Simulation summary

La5AgZn4 in P4/mmm, (110) surface, 10.5 Å film
functional: LDA
computed bandgap: 0.0 eV

PbO₂ in Pnnm, orthorhombic
functional: HSEsol+SOC
remark: doubtful: the gap is so narrow that the bands may be crossed or inverted
computed bandgap: 0.1 eV
measured: PbO2 (β, P42/mnm): optical gap 1.7 eV

ZrTiTe₂Se₂ in P2/m, monoclinic
functional: LDA
computed bandgap: 0.0 eV

CdHg3STe3 in Pmm2
functional: SOGGA11
computed bandgap: 0.3 eV

Hf₂TiSSe₅ in P1, triclinic
functional: MS-B86bl
computed bandgap: 0.2 eV

TlHgCl₃ in Pnma, orthorhombic, (1 0 0) surface plane, t_film = 9.1 Å
functional: r2SCAN
computed bandgap: 3.2 eV
measured: bulk TlHgCl3 (Pnma): band gap 2.74 eV (single crystal, 292 K, optical absorption edge)

TaNi₄Ga in C2/m, monoclinic, (1 0 0) surface plane, t_film = 4.2 Å
functional: r²SCAN+rVV10
computed bandgap: 0.0 eV

SrCo₂GeP in I4mm, tetragonal, (1 0 0) surface plane, t_film = 7.5 Å
functional: r²SCAN+rVV10
computed bandgap: 0.0 eV

Co5NiGa6 in Cmmm, (010) surface, 18.1 Å film
functional: HSE06
computed bandgap: 0.0 eV

EuGa in C2/m, monoclinic, (0 0 1) surface plane, t_film = 15.7 Å
functional: HSE06
computed bandgap: 0.0 eV

BaSr₃O₃ in R3m, rhombohedral
functional: GW (G₀W₀@HSE06)
computed bandgap: 1.0 eV

Ge₂Si₃ in C2/c, monoclinic, (0 0 1) surface plane, 9.3 Å film with H-terminated surfaces
functional: HSE06
computed bandgap: 2.0 eV

Cu₂Sn₃ in R-3c, rhombohedral, (0001) surface plane, t_film = 10.5 Å
functional: HISS
computed bandgap: 0.0 eV

GaAl₂B₂N₅ in Imm2, orthorhombic, (0 1 0) surface plane, t_film = 21.4 Å
functional: sX-LDA
computed bandgap: 2.8 eV

Pb₄Sn₄S₄Te₃Se in Cm, monoclinic
functional: LDA
remark: doubtful: the cells may differ in a second way, such as a distortion that only some of them made, so their differences needn't come from the stated change
computed bandgap: 0.3 eV

WIrCo₂, (010)-oriented slab, t_film ≈ 9 Å, surface ∥ parent {10-10}_hex
functional: HSE06
computed bandgap: 0.0 eV

TiRh₈, (110)-oriented slab, approx. thickness: 11 Å, orientation: {100} (parent cubic basis), substitution: Pd for outermost Rh
functional: BLYP
computed bandgap: 0.0 eV

Li2O in P42/mnm, (001) surface, 18.4 Å film
functional: GW (G₀W₀@r²SCAN)
remark: doubtful
computed bandgap: 5.6 eV
measured: bulk Li2O (Fm-3m): band gap 8.0 eV (single crystal)

Ca2PdAu, (110) film, about 10 Å thick, with Ba for the outermost Ca
functional: optB88-vdW
computed bandgap: 0.0 eV

SrS₃, (100)-oriented slab, roughly 13 angstroms thick
functional: r2SCAN
computed bandgap: 1.6 eV

CoSi in R-3m, rhombohedral
functional: HSE06
computed bandgap: 0.0 eV

HfZr₃Se₈ in R-3m, rhombohedral
functional: GAM
computed bandgap: 0.4 eV

Li4IrO4 in I4/m, (110) surface, 10.1 Å film
functional: PBEsol
remark: not the ground state; doubtful: two programs disagree under PBEsol
computed bandgap: 0.2 eV

Ir3Sn4, (10-11) film, about 7 Å thick, with Ge for the outermost Sn
functional: HSE06
computed bandgap: 0.0 eV

BaMgS₂, (001)-oriented slab, approximately 9 Å thick, indexed in the ordered unit cell, with Pb on the outermost Ba sites
functional: HSE06
computed bandgap: 2.3 eV

Hf₅TaFe₄ in P4/mmm, tetragonal, (1 1 0) surface plane, t_film = 8.8 Å
functional: optB88-vdW
computed bandgap: 0.0 eV

CaLaInGa in F-43m, cubic, (1 1 0) surface plane, t_film = 10.7 Å
functional: MVS
computed bandgap: 0.0 eV

In₃B₂PAs₄ in Imm2, orthorhombic
functional: HSE06
remark: doubtful
computed bandgap: 0.3 eV

Hf₅MnSb₂ in I4/mcm, tetragonal, (1 0 1) surface plane, t_film = 9.8 Å
functional: r2SCAN
computed bandgap: 0.0 eV

In₄P₂AsSb in P3m1, trigonal
functional: HISS
computed bandgap: 0.2 eV

V₅Au in P2/m, monoclinic
functional: vdW-DF2
computed bandgap: 0.0 eV

In3Ga2As2Sb3 in R3m, (11-20) surface, 8.8 Å film
functional: PBEsol
computed bandgap: 0.7 eV